PBEsol predicts that L10 PtPd ((001) in-plane biaxial strain of -1.5%, no out-of-plane cell relaxation) has a lowest zone-centre optic mode frequency (negative when imaginary) of 157.6 cm⁻¹. PBE gives A-type scandium(III) oxide a calculated Eg^dir of 3.943 eV. When Sc2O3 (Ia-3) is measured, the band gap is 6.3 eV.